Calculated properties

Within MACE-MPA-0 (machine-learned potential), HgSe (space group Cmc2₁) is found to have a cell volume per atom of 31.1 Å³/atom. As measured, HgSe (F-43m) has a volume of 27.98 Å³/atom (diffraction).
Within mBEEF, SnB₂O₃F₂ (space group P31m) is found to have a me* of 1.16 m₀.
Within HSEsol, a (101̄0)-oriented surface of Sr₂NiCu (space group P6₃/mmc) (7.2 Å thick film) is found to have a calculated band gap Eg of 0.00 eV.
Within HSE, a sheet of Mo2SSe2Te is found to have a calculated largest Eg near the Fermi energy of 1.847 eV and a calculated energy separation between the highest filled and lowest empty states of 1.847 eV.
Within WC, AgAsSe (space group Pnma) (remark: doubtful: it includes the strain energy of another functional's geometry) is found to have a ΔHf of 0.00 eV atom⁻¹.
The (100) surface of Ba6CaMg (space group I4/mmm) (12.7 Å film) was studied in HSE12s (remark: doubtful: it includes the strain energy of another functional's geometry), where its specific surface energy equals 0.31 J/m².
Within r²SCAN, a (0 1 0)-oriented surface of Rb₂Se₅ (space group C2/m) (21.2 Å thick film) is found to have an E_vac − E_CBM of 3.44 eV.
V substituting for Cr in C15 NbCr2 (space group Fd-3m) (1 in 16) was studied in DFT-LDA, where its density of states N(E) averaged over approximately EF ± 0.4 eV equals 1.105 states/eV per atom.
Within HSE, Cu substituting for Pt (12-fold site) in Ti5Pt3 (space group P-4m2) (1 in 12) is found to have a substitution energy of 2.57 eV.
A substitutional bromine impurity at the sulfur site (Br_S) in Y₄SeS₂ (space group R3̄m) (1/8 substitution) was studied in BEEF-vdW, where its density of states N(E) averaged over approximately EF ± 0.4 eV equals 0.626 states/eV per atom.
A (1 0 0)-oriented surface of ordered Ta₀.₅Nb₀.₅Mo (space group Cmm2) (9.5 Å thick film) was studied in HSE12s+SOC, where its E_vac − EF equals 3.60 eV.
Ag substituting for Rh in La2Rh3Ni (space group R-3m) (1 in 12) was studied in GGA-PBEsol, where its density of states N(E) averaged over approximately EF ± 0.4 eV equals 0.645 states/eV per atom.
The (001) surface of scheelite-type CaMoO4 (space group I41/a) (11.3 Å film) was studied in r²SCAN, where its E_vac − E_CBM equals 4.01 eV.
Within TM, the (001) surface of CaPt4Ge2 (space group P42/mnm) (9.8 Å film) is found to have an E_vac − EF of 4.44 eV.
A neutral gallium-site vacancy (V_Ga) in Fe₄GaGe₃ (space group R3) (cell size N_atoms = 32) was studied in r²SCAN, where its density of states N(E) averaged over approximately EF ± 0.4 eV equals 0.600 states/eV per atom, its spin polarisation of the electronic states near the Fermi level equals -41.21 %, its net μ_spin per cell equals 32.75 Bohr magnetons and its highest spin moment of any atom equals 2.500 Bohr magnetons.
A (1 0 0)-oriented surface of LaIr₂In₂ (space group I4/mmm) (6.4 Å thick film) was studied in HSE (remark: doubtful: it includes the strain energy of another functional's geometry), where its specific surface energy equals 1.16 J/m².
Within r²SCAN, Hf₂ZrNiPd₃As₄ (space group Cm) is found to have a harmonic mean of the directional hole effective masses of 0.344 m₀ and a mixing energy relative to Hf₂ZrNi₄As₄ and Hf₂ZrPd₄As₄ in the I4̄2m structure of 1.927 meV atom⁻¹.
Within HSE, Rb-site K (8-fold site) in H₅MgRb₃ (space group I4/mcm) (on 1 of 12 sublattice sites) is found to have a calculated largest Eg near the Fermi energy of 4.062 eV and a calculated energy separation between the highest filled and lowest empty states of 4.062 eV.
Within GGA-PBEsol, a (1 0 0)-oriented surface of HfGeS (space group P4/nmm) (7.2 Å thick film) is found to have a calculated band gap Eg of 0.00 eV.
W substituting for Bi (next to 3 S) in Bi3Te2S (space group P-3m1) (16.7% W) was studied in rVV10 (remark: doubtful: the moment doesn't fit the electron count, so bands are partly filled on this k-mesh), where its net μ_spin per cell equals 1.408 Bohr magnetons and its highest spin moment of any atom equals 1.083 Bohr magnetons.
Within r²SCAN, a substitutional gallium impurity at the mercury site (Ga_Hg) (site 3 of 4) in ordered Mg₀.₂Hg₀.₈Te (space group Cm) (1/12 substitution) (remark: doubtful) is found to have a substitution energy of 0.01 eV.
Within r²SCAN+rVV10, a (1 1 0)-oriented surface of V₂MoCr (space group P4/mmm) (4.2 Å thick film) is found to have a density of states N(E) averaged over approximately EF ± 0.2 eV of 1.271 states/eV per atom.
A (1 0 0)-oriented surface of MoPtNi₂ (space group I4̄m2) (5.4 Å thick film) was studied in r²SCAN, where its E_vac − EF equals 4.92 eV.
A neutral aluminum-site vacancy (V_Al) (next to 6 Al, 6 Ni and 2 Pt) in PtNi₃Al₄ (space group I4/mmm) (32-atom host supercell, chemical potentials taken from the elemental phases) was studied in GGA-PBEsol, where its defect formation enthalpy ΔHf equals 2.41 eV.
A (1 1 0)-oriented surface of Hf₂MoPd (space group P4/mmm) (7.0 Å thick film) was studied in GGA-PBEsol, where its specific surface energy equals 2.28 J/m².
A substitutional beryllium impurity at the germanium site (Be_Ge) in orthorhombic MgGeN₂ (1/8 substitution) was studied in MS2 (remark: doubtful: it includes the strain energy of another functional's geometry), where its substitution energy equals 2.56 eV.
GdTaO4 (space group P2/c) was studied in PBEsol+U, where its highest spin moment of any atom equals 6.848 Bohr magnetons.
Within HSE, a substitutional iodine impurity at the tellurium site (I_Te) (site 1 of 2) in Cu₂CdGeSTe₃ (space group Cm) (1/12 substitution) is found to have a calculated energy separation between the highest filled and lowest empty states of 0.000 eV.
Within r²SCAN, a neutral rhodium-on-titanium antisite (Rh_Ti) in TiWRh₃Co₃ (space group P4̄m2) (cell size N_atoms = 32) is found to have a density of states N(E) averaged over approximately EF ± 0.4 eV of 0.943 states/eV per atom.
A (0001)-cut slab of Mg₆Ir₂Rh (~8 Å thick, indexed on the ordered crystal's axes) was studied in r²SCAN, where its density of states N(E) averaged over approximately EF ± 0.2 eV equals 0.390 states/eV per atom.
Br substituting for S (site 6 of 7) in W4S7Te (space group Pm) (1 in 28) was studied in r²SCAN+rVV10, where its substitution energy equals 2.03 eV.
Nb₂VFe (space group P4/mmm) was studied in GGA-PBEsol, where its lattice constant a equals 4.328 Å, its unit cell dimension c equals 3.067 Å, its crystal density equals 8.456 g cm⁻³, its mean distance to the closest neighbouring atom equals 2.652 Å, its average distance from Nb to its 8 nearest neighbors equals 2.652 Å and its average distance from V to its 8 nearest neighbors equals 2.652 Å.